Task: estimate the MACE-MPA-0 (machine-learned potential) result for monoclinic CdCu5O6 (space group Cm).
Answer: lowest optical-branch frequency at the BZ center (negative for an imaginary mode) 43.64 cm^-1

Task: estimate the CHGNet 0.3.0 (machine-learned potential) result for wurtzite lithium bromide.
Answer: lowest optical-branch frequency at the BZ center (negative for an imaginary mode) 29.58 cm^-1

Q: What does PET-OMat-S (machine-learned potential) give for monoclinic Pt3CoSi4 (space group Pm)?
A: The lowest optical-branch frequency at the BZ center (negative for an imaginary mode) is 51.24 cm^-1.

Task: estimate the PBEsol result for wurtzite boron nitride.
Answer: lowest optical-branch frequency at the BZ center (negative for an imaginary mode) 468.4 cm^-1, orientationally averaged electronic relative permittivity εr,∞ 4.635, n∞ (orientational average) 2.153 and birefringence Δn (ne − no) 0.037
Experimentally, BN (cubic, F-43m) has a refractive index of 2.12. Experimentally, BN (hexagonal layered (hBN), P63/mmc) has a size of the birefringence of 0.9 (single crystal, at 250 nm, optically negative, imaging spectroscopic ellipsometry). Experimentally, BN (phase not stated) has an electronic permittivity of 4.5.

Q: What does PET-OMAD-S (machine-learned potential) give for TaW6 (space group Fmmm)?
A: The lowest optical-branch frequency at the BZ center (negative for an imaginary mode) is 48.81 cm^-1.

Q: What does PBEsol give for MgGaCH (space group P4/mmm)?
A: The lowest optical-branch frequency at the BZ center (negative for an imaginary mode) is 138.6 cm^-1.

Task: estimate the SevenNet-0 (machine-learned potential) result for hexagonal cadmium selenide.
Answer: lowest optical-branch frequency at the BZ center (negative for an imaginary mode) 35.38 cm^-1

Task: estimate the GFN1-xTB (tight binding) result for wurtzite copper(I) chloride ((0001) in-plane biaxial strain of +0.5%).
Answer: lowest optical-branch frequency at the BZ center (negative for an imaginary mode) 50.48 cm^-1

Task: estimate the SevenNet-0+D3(BJ) (machine-learned potential) result for spinel cadmium thioaluminate (space group Fd-3m).
Answer: lowest optical-branch frequency at the BZ center (negative for an imaginary mode) 94.33 cm^-1

Task: estimate the PBE result for hexagonal PrHg2 (space group P6/mmm) (remark: not the ground state).
Answer: lowest optical-branch frequency at the BZ center (negative for an imaginary mode) 41.87 cm^-1

Task: estimate the GFN1-xTB (tight binding) result for rhombohedral ordered Ge0.25Si0.75 (space group R3m) ((0001) in-plane biaxial strain of +1.2%).
Answer: lowest optical-branch frequency at the BZ center (negative for an imaginary mode) 79.74 cm^-1

Task: estimate the PET-OMat-S (machine-learned potential) result for trigonal Ge5Si (space group P3m1) (P = 1.5 GPa).
Answer: lowest optical-branch frequency at the BZ center (negative for an imaginary mode) 54.36 cm^-1

Task: estimate the PBEsol result for rutile GeO2 (space group P42/mnm) (at 10 GPa).
Answer: lowest optical-branch frequency at the BZ center (negative for an imaginary mode) 130.8 cm^-1, orientationally averaged electronic relative permittivity εr,∞ 4.215, n∞ (orientational average) 2.053 and birefringence Δn (ne − no) 0.075
Experiment gives GeO2 (P42/mnm) at ambient pressure an electronic permittivity of 4.4 (along c). Experiment gives GeO2 (hexagonal, P3121) at ambient pressure a size of the birefringence of 0.04. Experiment gives GeO2 (tetragonal, rutile, P42/mnm) at ambient pressure a refractive index of 2.05.

Task: estimate the LDA result for trigonal zinc silicon nitride (ZnSiN2) (space group P3m1) (P = 6 GPa).
Answer: lowest optical-branch frequency at the BZ center (negative for an imaginary mode) 165.7 cm^-1

Q: What does PET-OMAD-S (machine-learned potential) give for tetragonal W4Ag (space group I4/m)?
A: The lowest optical-branch frequency at the BZ center (negative for an imaginary mode) is 129.5 cm^-1.

Task: estimate the PET-MAD-S 1.6 (machine-learned potential) result for rhombohedral Hf5CN4 (space group R-3m).
Answer: lowest optical-branch frequency at the BZ center (negative for an imaginary mode) 74.88 cm^-1